DFT results

[r2SCAN meta-GGA] Zn6S5Te (Cm), +1% uniaxial strain along [010]: average volume per atom = 21 Å³ per atom
[HSE03] MoP (molybdenum phosphide) (P-6m2): average volume per atom = 14 Å³ per atom [observed: volume 14.35 Å³/atom (diffraction)]
[PET-OMAD-S+D3(BJ) (machine-learned potential)] AlN (Fm-3m): average volume per atom = 8 Å³ per atom [observed: AlN (P63mc): volume 10.43 Å³/atom (diffraction)]
[HSE12s] Pt3Ag2Cu (P-3m1): average volume per atom = 15 Å³ per atom
[N12] Nb2PtPd (I4/mmm): average volume per atom = 16 Å³ per atom
[PET-OMat-S (machine-learned potential)] Hf3ZrCN3 (P3m1): average volume per atom = 12 Å³ per atom
[GGA-PBEsol] Ba4Hf3SnO12 (P4/mmm): average volume per atom = 14 Å³ per atom
[MS0] AuB (P-3m1): average volume per atom = 13 Å³ per atom
[GGA-PBEsol] BaZn (Cmcm): average volume per atom = 33 Å³ per atom
[HSE06 hybrid DFT] CdHg2ZnTe3S (Pm): average volume per atom = 31 Å³ per atom
[r2SCAN meta-GGA] CdHg5S2Te4 (P3m1): average volume per atom = 32 Å³ per atom
[SevenNet-l3i5 (machine-learned potential)] In3Al2Sb2As3 (R3m): average volume per atom = 30 Å³ per atom
[GGA-PBEsol] rhombohedral perovskite potassium niobate, +1% equibiaxial strain in (11-20): average volume per atom = 13 Å³ per atom [observed: unstrained KNbO3 (P4mm): volume 12.98 Å³/atom (diffraction)]
[MACE-MPA-0 (machine-learned potential)] B2PSb (R3m): average volume per atom = 15 Å³ per atom
[rVV10] BaRuRhP2 (I-4m2): average volume per atom = 20 Å³ per atom
[HISS] Cd6Zn2SSe7 (P3m1): average volume per atom = 27 Å³ per atom